{"compound": "SrCaCu2As2", "space_group": "P-3m1", "method": "PBEsol+D3(BJ)", "calculated HOMO-LUMO gap [eV]": 0.000}
{"compound": "(110)-oriented SrPbSe2 surface", "space_group": "P4/mmm", "system": "15.4 Å film", "method": "HSE06", "ionization potential (IP) [eV]": 4.52}
{"compound": "GeSe", "space_group": "Imm2", "system": "(010) surface, 15.8 Å film", "method": "HSE06", "calculated Eg [eV]": 1.14, "experiment": "bulk GeSe (Pnma): band gap 1.2 eV (optical)"}
{"compound": "BaPd2Al5", "space_group": "Immm", "method": "HSE06", "remark": "doubtful: it includes the strain energy of another functional's geometry", "E_f [eV/atom]": -0.71}
{"compound": "(0001)-oriented ZrCu3 surface", "space_group": "P6_3/mmc", "system": "4.2 Å film", "method": "HISS", "calculated Eg [eV]": 0.00}
{"compound": "(10-10)-oriented TiCu3Al2 surface", "space_group": "P6_3/mmc", "system": "10.6 Å film", "method": "r2SCAN+rVV10", "near-Fermi-level density of states (DOS, window half-width ≈ 0.2 eV) [states/eV per atom]": 0.570}
{"compound": "(010)-oriented SrAu2SnS4 surface", "space_group": "I222", "system": "15.2 Å film", "method": "PET-OMat-S (machine-learned potential)", "surface energy σ [J/m²]": 0.29}
{"compound": "Ag4TeSeS4", "space_group": "Cm", "method": "PET-OMat-S (machine-learned potential)", "ΘD (elastic) [K]": 203.4}
{"compound": "Mg6Ir2Ag", "space_group": "P-3m1", "method": "TASK", "calculated Eg [eV]": 0.00}
{"compound": "TiTaWRu", "space_group": "P4mm", "system": "(110) surface, 4.4 Å film", "method": "r2SCAN", "surface energy σ [J/m²]": 2.89}
{"compound": "(10-10)-oriented ZrRhGa surface", "space_group": "P-62m", "system": "18.7 Å film", "method": "r2SCAN", "work function Φ [eV]": 4.02}
{"compound": "Ir3Pt", "space_group": "P4/mmm", "system": "neutral Pt vacancy, 48-atom cell, Ir-rich", "method": "PBEsol", "formation enthalpy [eV]": 1.64}
{"compound": "Cr4Al", "space_group": "I4/m", "method": "PET-OMat-S (machine-learned potential)", "C44 [GPa]": 105.4, "ν (Hill average)": 0.271, "polycrystalline longitudinal sound velocity [km s⁻¹]": 7.096, "polycrystalline shear wave velocity [km s⁻¹]": 3.977, "ΘD (elastic) [K]": 575.3}
{"compound": "(001)-oriented LaRhGe surface", "space_group": "C2/m", "system": "5.2 Å film", "method": "HSE06", "remark": "doubtful: it includes the strain energy of another functional's geometry", "surface energy σ [J/m²]": 0.80}
{"compound": "La5Co2Ge", "space_group": "Fmmm", "method": "r2SCAN", "near-Fermi-level density of states (DOS, window half-width ≈ 0.4 eV) [states/eV per atom]": 0.878}
{"compound": "Ca2MgAu", "space_group": "P4/mmm", "system": "neutral Ca-on-Mg antisite (CaMg), 32-atom cell", "method": "HSE06", "near-Fermi-level density of states (DOS, window half-width ≈ 0.4 eV) [states/eV per atom]": 0.595}